Calculated properties

Within r²SCAN, PrPd2Ag7 (space group P4/mmm, no. 123) is found to have a crystal density of 10.16 g/cm3, a decomposition energy (negative if stable) of 13 meV per atom and a DOS at the Fermi level of 0.29 per eV per atom.
Within r2SCAN+rVV10, NbTe2 (space group R-3m, no. 166) (remark: the magnetic order is undecided) is found to have a max. atomic moment of 0.22 Bohr magnetons, a magnetic polarization J of 0.00 T, a Fermi-level spin polarization magnitude of 0.0 % and an energy of the lowest non-ferromagnetic order relative to the ferromagnetic state of -1 meV per magnetic atom.
LiBe2BS4 (space group Pmn21) was studied in r²SCAN, where its mean atomic volume equals 14.7 Å^3/atom.
CsPO2S (space group P-1) was studied in r2SCAN+rVV10 (remark: with a line 96% as strong at 260 cm⁻¹), where its Raman shift of the strongest line from 120 to 400 cm⁻¹ equals 188 cm^-1.
Na2SrSbH (space group Pmma, no. 51) was studied in HSE, where its computed VBM–CBM gap equals 0.87 eV.
Within r²SCAN, YbAgPb (space group P-6m2) is found to have a crystal density of 10.80 g/cm3, a decomposition energy (negative if stable) of -36 meV per atom, a crystal binding energy relative to isolated atoms of 3.03 eV/atom and a DOS at the Fermi level of 0.72 per eV per atom.
Within r²SCAN, LiAlF4 (space group P2_1/c, no. 14) is found to have a magnetic moment per atom of 0.00 Bohr magnetons per atom.
Within r²SCAN, BaTeS3 (space group P21/m) is found to have a mean atomic volume of 29.7 Å^3/atom.
Within r²SCAN, MgBeB2O5 (space group P2_1/c, no. 14) is found to have a mean atomic volume of 9.2 Å^3/atom.
Within r²SCAN, Cu3Si5P8 (space group P-4) is found to have a crystal density of 3.38 g/cm3, a decomposition energy (negative if stable) of 38 meV per atom, a crystal binding energy relative to isolated atoms of 4.12 eV/atom and a DOS at the Fermi level of 0.40 per eV per atom.
When Rb2TeCl6 (Fm-3m) is measured, the density is 3.146 g/cm³. vacancy-ordered double perovskite Rb2TeCl6 (space group Fm-3m) was studied in vdW-DF-cx, where its crystal density equals 3.16 g/cm3 and its decomposition energy (negative if stable) equals -87 meV per atom.
Within r2SCAN+rVV10, Pd2AsSe3 (space group P2_1, no. 4) (element: As) is found to have a principal EFG component Vzz at As of 14.15 10²¹ V/m², an As quadrupolar asymmetry parameter ηQ of 0.05, a CQ(⁷⁵As) of 106.4 MHz and a ⁷⁵As NQR frequency of 53.2 MHz.
Within r²SCAN, Ca2Mg12Sn7 (space group P-6, no. 174) is found to have a magnetic moment per atom of 0.00 Bohr magnetons per atom.
Y4Al2Te (space group I-42d, no. 122) was studied in r²SCAN, where its crystal density equals 4.68 g/cm3, its crystal binding energy relative to isolated atoms equals 4.37 eV/atom and its DOS at the Fermi level equals 0.38 per eV per atom.
Zr2Co3Ni (space group R-3m, no. 166) was studied in r²SCAN, where its crystal density equals 8.26 g/cm3, its decomposition energy (negative if stable) equals 36 meV per atom, its crystal binding energy relative to isolated atoms equals 5.30 eV/atom and its DOS at the Fermi level equals 0.86 per eV per atom.
Experimentally, SnTe (Fm-3m) has a volume of 31.55 Å³/atom (diffraction). SnTe (space group Pnma) was studied in vdW-DF-cx, where its mean atomic volume equals 30.7 Å^3/atom.